First-principles data

MgIrRuCoC (Pmmm), 1 + 1 superlattice by r2SCAN meta-GGA → density of electronic states g(E) within roughly 0.4 eV on either side of the Fermi level 0.652 states/eV per atom
LiSeAsS (Pm) by DFT (PBEsol) (remark: doubtful) → R(589 nm) 45.08 %, extinction coefficient at 589 nm 2.415
orthorhombic NiRhMo2 (Pmmn) by WC → density of electronic states g(E) within roughly 0.4 eV on either side of the Fermi level 0.741 states/eV per atom
Ti2CdAu (P4mm), 1 + 1 superlattice by HSE06 hybrid DFT (remark: doubtful: it includes the strain energy of another functional's geometry) → heat of formation -0.22 eV/atom
Cr4CoRh (Pmma), 2 + 2 superlattice by r2SCAN meta-GGA (remark: doubtful) → degree of spin polarisation around E_F -3.06 %, largest local spin magnetic moment μ_spin 1.665 μB
orthorhombic Ni2MnHfLu (Pmmm), superlattice with a 1 + 1 repeat by DFT (PBEsol) → atomic volume 15.8 Å3/atom
cubic Nb6GeSb (Pm-3), superlattice with a 1 + 1 repeat by PBEsol+SOC → density of electronic states g(E) within roughly 0.4 eV on either side of the Fermi level 1.023 states/eV per atom
tetragonal Sn2Cd2Ir (P4/nbm), superlattice with a 2 + 2 repeat by PET-OMat-S (machine-learned potential) → heat of formation -0.02 eV/atom
tetragonal CdMgAt4 (I-4), superlattice with a 1 + 1 repeat by r2SCAN+SOC → atomic volume 46.3 Å3/atom
cubic CoFe2Ge (F-43m) by WC → net spin moment 1.26 μ_B/atom [experiment: saturation moment per atom = 1.25 μB (polycrystal, 5 K, SQUID magnetometry at 5 T)]
tetragonal ZnPbSbF (P4/nmm) by vdW-DF-C09 → heat of formation -0.90 eV/atom
tetragonal ZnRu4V2Si (P4/nmm), superlattice with a 2 + 2 repeat by DFT (PBEsol) → computed bandgap 0.00 eV
tetragonal RhCoBaAs2 (I-4m2) by r2SCAN meta-GGA → density ρ 7.303 g/cm3, average nearest-neighbor distance 2.589 Å, length of lattice vector a 3.952 Å, c 13.07 Å, mean separation ⟨d⟩ between arsenic and its 4 closest neighbors 2.388 Å
cubic FeMn (Pm-3m) by PET-OMat-S (machine-learned potential) → atomic volume 11.1 Å3/atom
tetragonal InAgS2 by DFT (PBEsol) → heat of formation -0.43 eV/atom
cubic ZnFe4Ti (F-43m) by DFT (PBEsol) (remark: doubtful) → length of lattice vector a 6.586 Å, density ρ 7.826 g/cm3, average nearest-neighbor distance 2.452 Å, mean separation ⟨d⟩ between titanium and its 16 closest neighbors 2.762 Å
tetragonal Rb2Cd2SbBi (P4mm) by PET-OMat-S (machine-learned potential) → atomic volume 36.8 Å3/atom
hexagonal ZrTe (P-6m2) by r2SCAN meta-GGA → atomic volume 24.3 Å3/atom [experiment: volume = 23.68 Å³/atom (diffraction)]
Hf3Zr3Ru4Ir2 (P4/mmm), 1 + 1 superlattice by r2SCAN meta-GGA → density ρ 12.82 g/cm3, average nearest-neighbor distance 2.815 Å, length of lattice vector a 4.638 Å, c 9.622 Å, mean separation ⟨d⟩ between hafnium and its 8 closest neighbors 2.820 Å, mean separation ⟨d⟩ between zirconium and its 8 closest neighbors 2.820 Å
cubic MgCa3N (Pm-3m) by PET-MAD-S 1.6 (machine-learned potential) → longitudinal sound velocity v_l (polycrystalline) 5.969 km s⁻¹, polycrystalline shear wave velocity 3.556 km s⁻¹, Debye temperature from elastic constants 401.2 K
rhombohedral Cu2NiLa (R3m) by DFT (PBEsol) → atomic volume 17.4 Å3/atom
trigonal AlScZr (P3m1), superlattice with a 4 + 4 repeat by DFT-LDA → atomic volume 19.6 Å3/atom
orthorhombic Cu4AuAg (Amm2), superlattice with a 1 + 1 repeat by BLYP → computed bandgap 0.00 eV
tetragonal Zr3Pb (I4/mmm) by HSE06 hybrid DFT (remark: doubtful: it includes the strain energy of another functional's geometry) → heat of formation -0.21 eV/atom
monoclinic Pt2Ir2PdV (C2/m), superlattice with a 1 + 1 repeat by OFR2 → density of electronic states g(E) within roughly 0.4 eV on either side of the Fermi level 1.199 states/eV per atom
Au5Sn (R32) by HSE06 hybrid DFT → heat of formation -0.04 eV/atom [experiment: formation enthalpy = -34.8 kJ/mol, or -0.0601 eV/atom (ζ′, hcp)]
tetragonal Mg2SrP2 (I4/mmm) by r2SCAN meta-GGA → atomic volume 22.6 Å3/atom
orthorhombic SrBaCs2Sb2 (Pmma), superlattice with a 2 + 2 repeat by HSE06 hybrid DFT → atomic volume 50.9 Å3/atom
fluorite-type CuAl2 (Fm-3m) by BEEF-vdW → density of electronic states g(E) within roughly 0.4 eV on either side of the Fermi level 0.290 states/eV per atom
cubic PtNiTi6 (Pm-3), superlattice with a 1 + 1 repeat by EAM (force field) → bulk modulus K 119 GPa
tetragonal GaAlIr2Fe2Ti2 (P-4m2), superlattice with a 2 + 2 repeat by r2SCAN meta-GGA → heat of formation -0.72 eV/atom
tetragonal TiBaO3 (P4mm) by HSE06+BSE → median energy of optical transitions 7.000 eV